HSE gives the (100) surface of rutile GeO2 in P42/mnm (4.5 Å film) an ionization potential of 9.9 eV.
DFT-LDA gives a (110)-oriented Al2Ru surface in No. 225 (d_slab = 4.1 Å) an average DOS within approximately ±0.2 eV of the Fermi level of 0.439 states/eV per atom.
GGA-PBEsol predicts that the (001) surface of InTe in Fm-3m (12.3 Å film) has a work function Φ of 4.4 eV.
GGA-PBEsol gives a (001)-oriented GeSiO4 surface in No. 13 (d_slab = 4.7 Å) an electron affinity χ of 3.6 eV.
EAM (force field) predicts that a (10-11)-oriented NiFe surface in No. 166 (d_slab = 4.3 Å) has a surface formation energy of 1.7 J/m^2.
GGA-PBEsol predicts that a (10-10)-oriented W2AlN surface in No. 194 (d_slab = 12.3 Å) (remark: doubtful: it includes the strain energy of another functional's geometry) has a surface formation energy of 2.6 J/m^2.
GGA-PBE gives a neutral Mg-site vacancy in MgScAlO4 in No. 160 (+0.5% biaxial strain in the (0001) plane of the ordered structure, 28-atom supercell, referenced to the pure elements) an E_form of 8.6 eV.
PBE+D3 gives a (11-20)-oriented CSi3 surface in No. 160 (d_slab = 3.4 Å) (remark: doubtful: it includes the strain energy of another functional's geometry) a surface formation energy of 0.8 J/m^2.
RPBE predicts that a neutral native In interstitial in Ti4InAlC2 in No. 187 (periodic cell with 32 atoms) has an average DOS within approximately ±0.4 eV of the Fermi level of 0.382 states/eV per atom.
r²SCAN gives a neutral Si-site vacancy (next to 9 Si, 3 Ti and 2 Zr) in ZrTiSi4 in No. 22 (pure-element reservoirs, 36-atom supercell) (remark: doubtful: it includes the strain energy of another functional's geometry) an E_form of 2.0 eV.
PBE+D3(BJ) gives a neutral Se-on-Te antisite defect (site 2 of 2) in Mo4SSe5Te2 in No. 6 (pure-element reservoirs, 24-atom supercell) an E_form of -0.8 eV.
GGA-PBEsol predicts that Ni2GeSi in Pmc21 has a wavenumber of the lowest-lying optical phonon at the Brillouin zone centre (negative if imaginary) of 125.4 1/cm.
LAK gives P substituting for Si (next to 4 Sn) in Sn2GeSi in No. 156 (1/8 substitution) an average DOS within approximately ±0.4 eV of the Fermi level of 0.177 states/eV per atom.
r2SCAN+D3(BJ) gives AlCl3 in No. 12 a directionally averaged hole effective mass (harmonic mean) of 1.545 m_e.
GGA-PBE predicts that a (100)-oriented D023 ZrAl3 surface (d_slab = 10.0 Å) has a work function Φ of 4.3 eV. As measured, ZrAl3 (phase not stated) has a work function of 3.31 eV (1400 K, approximate).
MACE-MPA-0+D3(BJ) (machine-learned potential) predicts that HfSnS2Se2 in P2/m has a ΔHf of -1.0 eV atom⁻¹.
r²SCAN predicts that MgSnSb2 in No. 160 has a unit cell dimension a of 4.637 angstrom and a c-axis lattice parameter of 22.43 angstrom.
PBE+U predicts that TiVO4 in No. 113 has a net spin moment of 0.2 Bohr magnetons per atom.
r²SCAN predicts that millerite (NiS) in R3m has an average DOS within approximately ±0.4 eV of the Fermi level of 0.502 states/eV per atom.
GGA-PBEsol predicts that Pb substituting for Al (site 3 of 3) in GaAlAs2 in No. 156 (1/12 substitution) (remark: doubtful: the moment doesn't fit the electron count, so bands are partly filled on this k-mesh) has a net magnetic moment of the simulation cell (spin only) of 0.556 μB and a highest spin magnetic moment among all atomic sites of 0.068 μB.
GLLB-SC predicts that Si3GeSn2 in Imm2 has an effective mass of electrons of 0.27 m_e.
GGA-PBEsol predicts that NiCo3Si8 in No. 65 has an average DOS within approximately ±0.4 eV of the Fermi level of 0.255 states/eV per atom.
r²SCAN gives Zn substituting for Ga (site 1 of 3) in Ga3AlO6 in R3 (1 in 12) a net magnetic moment of the simulation cell (spin only) of 1 μB and a highest spin magnetic moment among all atomic sites of 0.130 μB.
B3LYP predicts that a neutral Hf vacancy (site 1 of 2) in HfC in P63mc (32-atom cell) (remark: doubtful: the moment doesn't fit the electron count, so bands are partly filled on this k-mesh) has a calculated maximum gap around the Fermi energy of 0.335 eV, a calculated occupied-unoccupied gap of 0.000 eV, a net magnetic moment of the simulation cell (spin only) of 1.5 μB and a highest spin magnetic moment among all atomic sites of 0.244 μB.
HSE gives Ta2O5 in Cmmm a calculated bandgap of 3.5 eV. Experiment gives Ta2O5 (phase not stated) a band gap of 4.0 eV (n-type).
DFT-LDA predicts that a (100)-oriented MnCoAs surface in No. 25 (d_slab = 8.8 Å) (remark: doubtful: it includes the strain energy of another functional's geometry) has a surface formation energy of 2.0 J/m^2.
r²SCAN predicts that AgTlTe in Pnma has a unit cell dimension a of 8.788 angstrom, a unit-cell edge length b of 4.908 angstrom and a c-axis lattice parameter of 7.929 angstrom. When it is measured, a = 8.754, b = 4.854, c = 7.75 Å (diffraction, on the paper's own axes).
vdW-DF-cx gives the (111) surface of K2S in Fm-3m (16.6 Å film) an ionization potential of 2.9 eV.
GGA-PBE gives a (010)-oriented InGaSb2 surface in No. 8 (d_slab = 8.7 Å) (remark: doubtful) an average DOS within approximately ±0.2 eV of the Fermi level of 0.330 states/eV per atom.
GGA-PBEsol gives a (11-20)-oriented CuPt-ordered Ga2AsSb surface (d_slab = 4.2 Å) an ionization potential of 5.0 eV.
GGA-PBEsol predicts that Sb substituting for Ge in Si7Ge in P-43m (1 in 4) (remark: doubtful) has a net magnetic moment of the simulation cell (spin only) of 0.187 μB and a highest spin magnetic moment among all atomic sites of 0.004 μB.
vdW-DF predicts that a neutral S-site vacancy (site 3 of 3) in AsPS3 in No. 14 (periodic cell with 40 atoms) has a calculated maximum gap around the Fermi energy of 1.471 eV and a calculated occupied-unoccupied gap of 1.471 eV.